We ran DFT-LDA on Lu2O3 (P-3m1) (remark: without LO-TO splitting) and found that its highest-frequency Γ mode without LO–TO splitting is 565 1/cm. Experimentally, Lu2O3 (Ia-3) has a highest zone-centre phonon of 612 cm⁻¹ (Raman).
When tetragonal NbO6SnSr2 (P4/mmm, no. 123) is calculated with SevenNet-l3i5 (machine-learned potential) (remark: without LO-TO splitting), the highest-frequency Γ mode without LO–TO splitting is 632 1/cm.
When tetragonal C2VZr (P4/nmm, no. 129) is calculated with SevenNet-l3i5 (machine-learned potential) (remark: without LO-TO splitting), the highest-frequency Γ mode without LO–TO splitting is 806 1/cm.
When β-gallium(II) sulfide (P6_3/mmc, no. 194) (biaxially strained by +3% in the (0001) plane) is calculated with r2SCAN+D3(BJ) (remark: without LO-TO splitting), the highest-frequency Γ mode without LO–TO splitting is 347 1/cm. In the lab, unstrained GaS (layered hexagonal, P63/mmc) shows a highest zone-centre phonon of 359 cm⁻¹ (Raman spectroscopy).
We ran r²SCAN on CuPt-ordered In0.5Ga0.5Sb (biaxially strained by -1.5% in the (0001) plane) (remark: without LO-TO splitting) and found that its highest-frequency Γ mode without LO–TO splitting is 210 1/cm.
We ran MACE-MPA-0 (machine-learned potential) on ScHf2TaO8 (I-4) (remark: without LO-TO splitting) and found that its highest-frequency Γ mode without LO–TO splitting is 788 1/cm.
When SnSiO4 (Cmmm) is calculated with GGA-PBEsol (remark: without LO-TO splitting), the highest-frequency Γ mode without LO–TO splitting is 826 1/cm.
We ran MACE-MPA-0 (machine-learned potential) on hexagonal molybdenum diboride (P6_3/mmc, no. 194) (remark: without LO-TO splitting) and found that its highest-frequency Γ mode without LO–TO splitting is 559 1/cm.
When orthorhombic NbS4Ti (Pmn2_1, no. 31) is calculated with MACE-MPA-0 (machine-learned potential) (remark: doubtful: it relaxed to a cell whose proportions differ from the given one's by over 8%; without LO-TO splitting), the highest-frequency Γ mode without LO–TO splitting is 362 1/cm.
We ran PET-OMat-S (machine-learned potential) on monoclinic Fe2Ni8PdPt (P2/m, no. 10) (remark: without LO-TO splitting) and found that its highest-frequency Γ mode without LO–TO splitting is 267 1/cm.
We ran DFT-LDA on CuAu-I Ga0.5Al0.5As (remark: without LO-TO splitting) and found that its highest-frequency Γ mode without LO–TO splitting is 374 1/cm.
We ran vdW-DF-cx on hexagonal Cd2Sc (P6/mmm, no. 191) (at 3 GPa) (remark: without LO-TO splitting) and found that its highest-frequency Γ mode without LO–TO splitting is 186 1/cm.
We ran PET-OMat-S+D3(BJ) (machine-learned potential) on trigonal Ge3S5Se (P3m1, no. 156) (remark: without LO-TO splitting) and found that its highest-frequency Γ mode without LO–TO splitting is 406 1/cm.
When trigonal Co7Cu3 (P3m1, no. 156) is calculated with EAM (force field) (remark: without LO-TO splitting), the highest-frequency Γ mode without LO–TO splitting is 310 1/cm.
When TiW (Cmmm) (-0.8% biaxial strain in the (010) plane) is calculated with GGA-PBE (remark: without LO-TO splitting), the highest-frequency Γ mode without LO–TO splitting is 237 1/cm.
We ran PBE+D3 on a nanosheet of ordered In0.5Ga0.5Te (remark: without LO-TO splitting) and found that its highest-frequency Γ mode without LO–TO splitting is 242 1/cm.
When orthorhombic ordered In0.5Ga0.5P0.5Sb0.5 (Pmm2, no. 25) (biaxially strained by +2.4% in the (100) plane) is calculated with SevenNet-l3i5+D3(BJ) (machine-learned potential) (remark: without LO-TO splitting), the highest-frequency Γ mode without LO–TO splitting is 328 1/cm.
We ran GGA-PBE on rhombohedral LiNbS3 (R3c, no. 161) (remark: without LO-TO splitting) and found that its highest-frequency Γ mode without LO–TO splitting is 437 1/cm.
When SnV3Ge4 (P-43m) is calculated with MACE-MPA-0 (machine-learned potential) (remark: without LO-TO splitting), the highest-frequency Γ mode without LO–TO splitting is 258 1/cm.
When orthorhombic TaW (Cmmm, no. 65) (+3% strain along [100], no Poisson relaxation) is calculated with EAM (force field) (remark: without LO-TO splitting), the highest-frequency Γ mode without LO–TO splitting is 188 1/cm.
We ran modified Tersoff (force field) on hexagonal diamond silicon (+0.5% [1-100] uniaxial strain) (remark: without LO-TO splitting) and found that its highest-frequency Γ mode without LO–TO splitting is 620 1/cm. Measurements on unstrained Si (4-layer polytype, P63/mmc) find a highest zone-centre phonon of 516 cm⁻¹ (powder, Raman at room temperature).
We ran PET-OMat-S (machine-learned potential) on orthorhombic ordered Ga0.5In0.5ZrN2 (Cmmm, no. 65) (remark: without LO-TO splitting) and found that its highest-frequency Γ mode without LO–TO splitting is 524 1/cm.
When rock-salt calcium sulfide (Fm-3m, no. 225) is calculated with PET-OMat-S (machine-learned potential) (remark: without LO-TO splitting), the highest-frequency Γ mode without LO–TO splitting is 217 1/cm. As measured, CaS (Fm-3m) has a highest zone-centre phonon of 232 cm⁻¹ (infrared spectroscopy).
When trigonal Ag3Br2I (P-3m1, no. 164) is calculated with RPBE (remark: without LO-TO splitting), the highest-frequency Γ mode without LO–TO splitting is 106 1/cm.
We ran GGA-PBE on tetragonal strontium carbide (-3% [110] uniaxial strain) (remark: without LO-TO splitting) and found that its highest-frequency Γ mode without LO–TO splitting is 1860 1/cm. Experiment gives unstrained SrC2 (I4/mmm) a highest zone-centre phonon of 1852 cm⁻¹ (Raman).
When trigonal CoCuIn (P3m1, no. 156) is calculated with SevenNet-l3i5 (machine-learned potential) (remark: without LO-TO splitting), the highest-frequency Γ mode without LO–TO splitting is 194 1/cm.
When rhombohedral BiFe2O6Sc (R3, no. 146) is calculated with MACE-MPA-0 (machine-learned potential) (remark: without LO-TO splitting), the highest-frequency Γ mode without LO–TO splitting is 569 1/cm.
We ran GGA-PBE on tetragonal AlBSb2 (P-4m2, no. 115) (-1.2% [110] uniaxial strain) (remark: without LO-TO splitting) and found that its highest-frequency Γ mode without LO–TO splitting is 507 1/cm.
When trigonal Co2W (P-3m1, no. 164) (cell parameters taken from WMo2) is calculated with PET-OMat-S (machine-learned potential) (remark: without LO-TO splitting), the highest-frequency Γ mode without LO–TO splitting is 129 1/cm.
We ran PET-OMat-S (machine-learned potential) on HfWTa2Si4 (Pm) (remark: without LO-TO splitting) and found that its highest-frequency Γ mode without LO–TO splitting is 433 1/cm.
We ran GGA-PBEsol on orthorhombic Al3AsP2 (Imm2, no. 44) (+1% [001] uniaxial strain) (remark: without LO-TO splitting) and found that its highest-frequency Γ mode without LO–TO splitting is 429 1/cm.
We ran GGA-PBE on rhombohedral calcium titanate (R3m, no. 160) (remark: without LO-TO splitting) and found that its highest-frequency Γ mode without LO–TO splitting is 614 1/cm.